Calculated properties

Measurements on HgSe (F-43m) find a Poisson's ratio of 0.361 (isotropic average of measured elastic constants). Measurements on HgSe (sphalerite, F-43m) find a Debye temperature of 153 K (0 K). MACE-MPA-0 (machine-learned potential) gives HgSe (Cmc2_1) a C44 of 11.20 GPa, a νH of 0.357, a polycrystalline P-wave velocity of 2.753 km s⁻¹, a polycrystalline shear wave velocity of 1.298 km s⁻¹ and a Debye temperature from elastic wave velocities of 138.3 K.
rVV10 predicts that a sheet of BaBi2O4 (R-3m) (3 layers) has an electron effective mass of 2.48 m_e.